## BaY2NiO5 (Immm, #71)
Boltzmann equation in r2SCAN+U results
remark: without scattering by spins
r2SCAN+U Boltzmann-transport phonon thermal conductivity anisotropy factor (highest/lowest direction) at T = 300 K: 1.49
κ_lat along the lowest-conductivity axis (T = 300 K, BTE, r²SCAN+U): 2.67 W/m-K
orientation-averaged phonon thermal conductivity at T = 300 K from r²SCAN+U Boltzmann transport calculations: 3.34 W/m-K

## Mg4HgS5 (C2/m), (10-1) surface
r2SCAN+rVV10 results
E_surf: 0.56 J/m^2

## LiMgInO3 (Imm2)
HSE06 results
calculated energy gap: 4.20 eV

## η-Zr3Zn3O, gap: HSE06, wavelength: 193, period: 100, width: 30, height: 150
Meep, on PBEsol results
WGP extinction ratio at 193 nm: 14.2 dB
WGP transmission T (λ = 193 nm): 31 %

## BaAl2O(BO3)2 (R32, #155), gap: HSE06, wavelength: 420, thickness: 500
r2SCAN with independent particles and HSE06's gap results
spread of the absorption onset energy E_onset between polarisations: 1.23 eV
abs. coeff. (420 nm): 0.00 per μm
theoretical maximum solar cell efficiency for a film 500 nm thick: 0.0 %
independent-particle electronic dielectric constant: 2.37
reciprocal dispersive power: 68.3
measured: electronic permittivity = 2.3 (along c, square of the refractive index at the longest measured wavelength)

## CuP2O6 (C2/c), (010) surface
r2SCAN results
E_surf: 0.74 J/m^2

## Gd2O3 (R-3)
r2SCAN results
calculated energy gap: 3.85 eV
measured: Gd2O3 (Ia-3): band gap = 5.6 eV

## LaRu2C2 (Fddd)
r2SCAN results
G-modulus: 55 GPa
Young's modulus E: 153 GPa

## Nd4Hg3 (R-3)
r2SCAN results
remark: 4f moments left out
highest magnetic moment on any atom: 0.49 μB
saturation magnetic polarisation Js: 0.11 T
unsigned degree of spin polarisation at EF: 29 %

## BiSbSeBr (R-3m, #166), temperature: 300
Boltzmann equation in the hybrid HSE06+D3 results
remark: relaxed again to a c axis 11% shorter than its try's
mean relative phonon linewidth at 300 K (BTE, HSE06): 1.85 %
relative coherence contribution to the lattice thermal conductivity at 300 K (BTE, HSE06): 3.74 %

## Co3Te8 (R-3, #148)
r2SCAN, with independent particles results
film extinction coefficient at 193 nm: 1.59
real part of the film's complex refractive index at 193 nm: 1.75

## SrMn2As2 (I4/mmm, #139)
HSE06 results
calculated min. direct gap: 1.38 eV